DFT results

crystal & space group & case & functional & remark & calculated bandgap [eV] & measured \\
\hline
hafnium scandium indium nitride (Hf$_{6}$ScInN$_{2}$) & Amm2 & - & HSE06 & - & 0.00 & - \\
barium lithium germanide (Ba$_{2}$Li$_{3}$Ge) & R$\bar{3}$m & same cell size and shape as Ba$_{2}$Mg$_{3}$Ge & HSE06 & - & 0.00 & - \\
Al$_{7}$P$_{2}$AsSb$_{4}$ & R3m & same cell size and shape as Ga$_{7}$P$_{2}$AsSb$_{4}$ & HSE06 & - & 1.09 & - \\
titanium platinum silicide (TiPtSi) & F$\bar{4}$3m & ε$_{biax}$ = +2% in the (110) plane & PBEsol & - & 0.70 & - \\
FeSi & Pm-3m & -1% biaxial strain in the (110) plane & HSE12s & - & 0.00 & unstrained FeSi (cubic B20, P213): band gap = 0.07 eV (single crystal, infrared reflectivity) \\
strontium tin telluride (SrSn$_{2}$Te$_{3}$) & P$\bar{3}$m1 & - & TM & - & 0.68 & - \\
monoclinic hafnium oxide & P2$_{1}$/c & - & evGW@r2SCAN & - & 6.43 & band gap = 5.7 eV (monoclinic) \\
potassium chromium hydride (K$_{2}$CrH$_{5}$) & P4/mmm & - & r²SCAN & - & 2.65 & - \\
CdZnSeTe & P3m1 & -4.5% biaxial strain in the (0001) plane, other dimensions held & r2SCAN+D3(BJ)+SOC & - & 0.37 & - \\
AgTeF$_{6}$ & Fm$\bar{3}$m & biaxially strained by +2.4% in the (111) plane, cell otherwise fixed & r2SCAN+rVV10 & - & 0.00 & - \\
2H-tantalum disulfide & P6$_{3}$/mmc & [1$\bar{1}$00] axis strained uniaxially by +1.5% & HSEsol+SOC & - & 0.00 & - \\
In$_{5}$N$_{2}$As$_{3}$ & R3m & at 3 GPa & HSE06 & - & 0.00 & - \\
GaAlTeS & P3m1 & -0.8% biaxial strain in the (0001) plane & LDA & - & 0.64 & - \\
Na2NiZnO4 & P2/m & -2.4% uniaxial strain along [100] & HISS & doubtful & 1.89 & - \\
zirconium gold phosphide (Zr$_{2}$AuP) & Amm2 & - & r²SCAN & - & 0.00 & - \\
ZrNbCSi & P-3m1 & on the lattice of ZrNbCGe & r2SCAN+D3(BJ)-ATM & - & 0.00 & - \\